DFT results

At the r2SCAN level, the (100) surface of rutile TiO2 [P42/mnm] (6.9 Å film) shows an ionization energy of 8.20 eV. In the lab, TiO2 (P42/mnm) shows an ionisation energy of 8.2 eV ((110) face).
At the RPBE level, AlYO3 (11-20) [R-3c, #167] (t_film = 10.6 Å) shows an ionization energy of 6.30 eV.
According to PBE, GaLaBaO4 (100) [I4mm, #107] (t_film = 6.0 Å) has an ionization energy of 3.93 eV.
According to PBE, TaInS2Se2 (001) [P21/c, #14] (t_film = 6.3 Å) has an ionization energy of 5.72 eV.
According to r2SCAN, the (11-20) surface of HgZnSe2 [R3m] (6.2 Å film) has an ionization energy of 5.77 eV.
At the PBEsol level, ScInO3 (100) [C2/m, #12] (t_film = 11.5 Å) shows an ionization energy of 6.19 eV.
At the PBEsol level, TaBiTe4 (100) [Pmn21, #31] (t_film = 5.8 Å) shows an ionization energy of 4.78 eV.
At the PBE level, ZnBe3S2Te2 (11-20) [R3m, #160] (t_film = 5.8 Å) shows an ionization energy of 5.63 eV.